First-principles data

Calculations on Li2O (lithium oxide) (space group No. 141) with DFT (r2SCAN) yield an incompressibility of 62 GPa. In experiments on Li2O (Fm-3m), the bulk modulus is 82 GPa (300 K, from elastic constants by inelastic neutron scattering).
Calculations on HfRh3B (space group No. 221) with DFT (r2SCAN) yield an incompressibility of 243 GPa.
Calculations on NH4Na2Tl3Be2InAlF14 (space group No. 1) with r2SCAN+rVV10 yield an incompressibility of 39 GPa.
Calculations on WSi2N4 (space group No. 160) with DFT (r2SCAN) yield an incompressibility of 106 GPa.
Calculations on cubic strontium titanate (space group No. 221) with DFT (r2SCAN) yield an incompressibility of 190 GPa. Experimentally, it has a bulk modulus of 179 GPa.
Calculations on calcium metagermanate wollastonite (space group No. 2) with DFT (r2SCAN) yield an incompressibility of 88 GPa. Experiment gives it a bulk modulus of 82 GPa (wollastonite).
With DFT (r2SCAN), we obtain for Ca3Pr5Zn4 (space group P4/mmm) an incompressibility of 35 GPa.
With DFT (r2SCAN), we obtain for Sc2CuN (space group P4/nmm) an incompressibility of 130 GPa.